First-principles data

cubic Cs3FO4Te (space group No. 215) by GW (G0W0 from r2SCAN) => calculated energy gap 6.46 eV
(11-20) rhombohedral MgPb4S2Se3 surface (space group No. 160), 4.2 Å film by r2SCAN+rVV10 (remark: doubtful: the cells may differ in a second way, such as a distortion that only some of them made, so their differences needn't come from the stated change) => calculated energy gap 2.35 eV
(11-20) trigonal barium nitride hydride surface (space group No. 164), 9.6 Å film by PBEsol => calculated energy gap 0.80 eV
tetragonal P2SrZn2 (space group No. 139) by HISS => calculated energy gap 1.12 eV [expt.: P2SrZn2 (P-3m1): band gap 1.7 eV (powder, diffuse reflectance)]
monoclinic Br6GePb2 (space group No. 12) by evGW0@r2SCAN => calculated energy gap 3.26 eV
AuPtSn2Sr, (100) slab, about 9 Å thick (on the ordered crystal's own axes) by WC => calculated energy gap 0.00 eV
orthorhombic PtRu6Ta5 (space group No. 71) by PBEsol => calculated energy gap 0.00 eV
(10-10) hexagonal Sc3Si2Zn4 surface (space group No. 189), 5.6 Å film by HSE06 => calculated energy gap 0.00 eV
KTbS2 (space group R-3m) by HISS (remark: doubtful: the k-points may have missed a band edge, or a crossing of bands) => calculated energy gap 3.56 eV
(001) monoclinic Au3In2Pd2 surface (space group No. 12), 13.2 Å film by r²SCAN => calculated energy gap 0.00 eV
Zr8C5N (space group Immm) by vdW-DF-C09 => calculated energy gap 0.00 eV
BaAgSb, (100) film, about 7 Å thick (on the ordered crystal's own axes), with Au for the outermost Ag by HSE06 => calculated energy gap 0.00 eV